PBEsol run on tetrataenite (NiFe) finished: average volume per atom = 10.8 Å³ per atom; vs observed: volume 11.49 Å³/atom (diffraction)
PBE run on GaAl4P3Sb2 (R3m), (11-20) surface, 8.1 Å film finished: electron affinity (EA) = 4.31 eV
PET-MAD-S 1.6 (machine-learned potential) run on TiTa2MoSi8 (Pmm2, No. 25) finished: K_0 = 151 GPa
PBEsol run on CsRbPbSnCl6 (P2/m, No. 10) finished: m_h* (harmonic average over directions) = 0.191 m₀
PBEsol run on alpha-cristobalite-like CO2(100) surface, 8.1 Å slab finished: electron affinity (EA) = 3.56 eV
PBE run on InGa2P3 (Imm2), (100) surface, 7.9 Å film finished: electron affinity (EA) = 4.03 eV
RPBE run on PtNiSi2 (Pmn21), (100) surface, 3.5 Å film (remark: doubtful: it includes the strain energy of another functional's geometry) finished: surface energy γ = 1.39 J/m2
PBE run on Hf2TaGe4Si2 (C222, No. 21) finished: density of states within about 0.4 eV of the Fermi energy = 0.277 states/eV per atom